Calculated properties

[PET-OMat-S+D3(BJ) (machine-learned potential)] PbSi₄C₇ [P6̄, no. 174]: mean atomic volume = 13.0 Å^3/atom
[GGA-PBEsol] ScGaInAlO6 [Cm]: mean atomic volume = 11.8 Å^3/atom
[SevenNet-l3i5 (machine-learned potential)] GaAuO₃ [C2/c, no. 15]: mean atomic volume = 12.7 Å^3/atom
[MACE-MPA-0 (machine-learned potential)] GaIn₂As₃ [Imm2, no. 44]: mean atomic volume = 27.7 Å^3/atom
[LAK] AgCuPdAl [F-43m]: mean atomic volume = 15.2 Å^3/atom
[GGA-PBEsol] Nb₂Cd₂O₇ [Fd3̄m, no. 227]: mean atomic volume = 12.7 Å^3/atom; vs measured: volume 12.67 Å³/atom (diffraction)
[SevenNet-0 (machine-learned potential)] tetragonal HfO₂, +2% (001) biaxial strain: mean atomic volume = 11.6 Å^3/atom; vs measured: unstrained HfO2 (P21/c): volume 11.53 Å³/atom (diffraction)
[r²SCAN] TaNbO5 [Pm], at 6 GPa: mean atomic volume = 13.5 Å^3/atom
[rev-vdW-DF2] ReZrS₂Te₂ [P6̄m2, no. 187]: mean atomic volume = 22.7 Å^3/atom
[PET-OMat-S (machine-learned potential)] rhombohedral GaF₃: mean atomic volume = 12.5 Å^3/atom; vs measured: volume 11.77 Å³/atom (293 K, diffraction)
[LDA] 1T-TiSe₂ [P3̄m1, no. 164]: mean atomic volume = 20.1 Å^3/atom; vs measured: volume 21.80 Å³/atom (diffraction)
[r2SCAN+rVV10] MoW₂O₆ [P3m1, no. 156]: mean atomic volume = 11.2 Å^3/atom
[LAK] bct Sn [I4/mmm, no. 139], -2.4% (110) biaxial strain: mean atomic volume = 29.5 Å^3/atom; vs measured: unstrained Sn (I4/mmm): volume 29.51 Å³/atom (diffraction)
[PBE+D3(BJ)] ordered W₀.₇₅Mo₀.₂₅Se₂ [Pmm2, no. 25], -1% (010) biaxial strain: mean atomic volume = 19.5 Å^3/atom
[GFN1-xTB (tight binding)] ordered Si₀.₅Ge₀.₂₅Sn₀.₂₅ [P3m1, no. 156], -3% (0001) biaxial strain: mean atomic volume = 24.0 Å^3/atom
[PBE+D3(BJ)] Bi₂Te₂Se [R3m, no. 160]: mean atomic volume = 31.6 Å^3/atom
[optB88-vdW] HfSn3S7Se [Pm], +1% uniaxial strain along [100]: mean atomic volume = 24.0 Å^3/atom
[CHGNet 0.3.0 (machine-learned potential)] Ti₂SnZrPb₂Sr₂O₁₂ [I4mm, no. 107], -1% (110) biaxial strain: mean atomic volume = 13.4 Å^3/atom
[rigid-ion Morse (force field)] ZnSiO₃ [R32, no. 155], +3% [112̄0] uniaxial strain: mean atomic volume = 9.1 Å^3/atom; vs measured: unstrained ZnSiO3 (C2/c): volume 11.05 Å³/atom (diffraction)
[r2SCAN+D4] Ga2NSb [P-4m2]: mean atomic volume = 18.7 Å^3/atom
[GGA-PBEsol] ZrN [P6₃/mmc, no. 194], wurtzite starting geometry: mean atomic volume = 13.9 Å^3/atom; vs measured: ZrN (Fm-3m): volume 11.99 Å³/atom (diffraction)
[PET-OMat-S (machine-learned potential)] CuNi₂Ru [P6̄m2, no. 187]: mean atomic volume = 12.0 Å^3/atom
[rigid-ion Morse (force field)] Sn₂AlLiO₆ [R3, no. 146], +2.4% (0001) biaxial strain: mean atomic volume = 10.9 Å^3/atom
[rev-vdW-DF2] CdPSe₃ [R3̄, no. 148]: mean atomic volume = 25.0 Å^3/atom